Calculated properties

formula & space group & system & method & cell volume per atom [A^3/atom] & observed \\
\hline
La2ZnSi & Pmc21 & - & MACE-MPA-0 (machine-learned potential) & 26.6 & - \\
beta-Ga2Se3 & Cc & - & PBEsol+D3 & 24.0 & volume = 24.56 Å³/atom (diffraction) \\
MgCd5S2Te4 & P3m1 & at 6 GPa & PBEsol & 27.5 & - \\
Mg3HgTe4 & P-43m & at 2 GPa & HSE06 & 32.5 & - \\
ordered AlP0.6As0.4 & R3m & (0001) in-plane biaxial strain of +2.4% & GFN1-xTB (tight binding) & 22.2 & - \\
Ca2RhNiZn & Imm2 & - & HSE06 & 19.8 & - \\
ZrRu2Si & Fm-3m & -1% axial strain in the [001] direction & BLYP & 15.7 & - \\
Cu2SbNS8 & C2 & - & HSE06+D3(BJ) & 22.3 & - \\
B5N3P2 & Imm2 & - & LDA & 7.8 & - \\
HfO2 & Pca21 & at 10 GPa & PBEsol & 10.5 & HfO2 (P21/c) at ambient pressure: volume = 11.53 Å³/atom (diffraction) \\
V4GaSi & P4/mmm & - & HSE06 & 13.1 & - \\
AuAg2In & Pmmm & - & r2SCAN & 18.4 & - \\
BaPtCd3 & I4mm & - & r2SCAN & 26.0 & - \\
YSc2InN4 & I-4m2 & (001) in-plane biaxial strain of -1.6% & MACE-MPA-0 (machine-learned potential) & 12.5 & - \\
CuTe2S & Cm & - & PET-MAD-S 1.6 (machine-learned potential) & 24.2 & - \\
CsAcSe2 & P63/mmc & (11-20) in-plane biaxial strain of -0.8% & MACE-MPA-0 (machine-learned potential) & 39.2 & - \\
Mn3ReGa4Si4 & I4mm & - & HISS & 12.3 & - \\
ordered TaAl0.75Ga0.25B & Cm & - & SG4 & 12.4 & - \\
TiSn2O6 & P-31m & - & LDA & 11.1 & - \\
CuNbAl2 & P4/mmm & - & PBEsol & 14.6 & - \\
RuAsSe & P21/c & - & PET-MAD-S 1.6 (machine-learned potential) & 17.7 & - \\
TiRh2Zn & P4/mmm & - & r2SCAN+rVV10 & 13.9 & - \\
body-centered tetragonal In & - & - & mBEEF & 25.9 & volume = 25.49 Å³/atom (diffraction) \\
MgCdZnS3 & Cm & - & r2SCAN+D3(BJ)-ATM & 22.2 & - \\